Computed values

PBE0@PBE gives RbCa4AsO3 [No. 187] a calculated minimum vertical band gap of 3.137 eV.
HSE06 gives LiLaHfTiO6 [No. 216] a calculated minimum vertical band gap of 3.859 eV.
optB88-vdW gives ordered Ba0.5Sr0.5P2O6 [No. 10] (shear strain of +1.5% between the [100] and [010] directions) a calculated minimum vertical band gap of 5.113 eV.
PBE0@PBE gives ordered Mg0.25Zn0.75O [No. 156] a calculated minimum vertical band gap of 3.730 eV. As measured, Mg0.25Zn0.75O (alloy, wurtzite, P63mc) has a band gap of 3.8 eV (film, 300 K, optical absorption).
vdW-DF-C09 predicts that α-LiAlO2 (+2.4% uniaxial deformation along [1-100], cell otherwise fixed) has a calculated minimum vertical band gap of 5.892 eV.
PBE0 gives PbCdS2 [No. 156] (under an applied pressure of 1.5 GPa) a calculated minimum vertical band gap of 3.168 eV.
revPBE predicts that RbGaF4 [No. 119] (cell parameters taken from CsGaF4) has a calculated minimum vertical band gap of 5.178 eV.
PBE predicts that Li2TaNbSe6 [R3] has a calculated minimum vertical band gap of 0.438 eV.
PBEsol gives Pb2ZrSnO6 [No. 38] a calculated minimum vertical band gap of 2.273 eV.
PBEsol gives InGaAlSb3 [No. 44] a calculated minimum vertical band gap of 0.182 eV.
PBE predicts that SbFeO3 [No. 161] has a calculated minimum vertical band gap of 1.064 eV.
HSE06@PBE gives BiOBr [No. 62] a calculated minimum vertical band gap of 3.811 eV. Experiment gives BiOBr (P4/nmm) a smallest direct gap of 3.0 eV (293 K, optical absorption).
HSEsol gives ordered BaZr0.5Ti0.5O3 [No. 123] a calculated minimum vertical band gap of 3.324 eV.
LDA gives In4SeS3 [P-3m1] (+1% biaxial strain in the (0001) plane) a calculated minimum vertical band gap of 0.367 eV.
HSE06 predicts that ScSbSTe2 [R3m] (on the lattice of InSbSTe2) has a calculated minimum vertical band gap of 1.429 eV.
PBEsol predicts that Sr4RhTaO8 [C2/m] (+4.5% shear strain between [100] and [010]) (remark: doubtful: the gap is so narrow that the bands may be crossed or inverted) has a calculated minimum vertical band gap of 0.785 eV.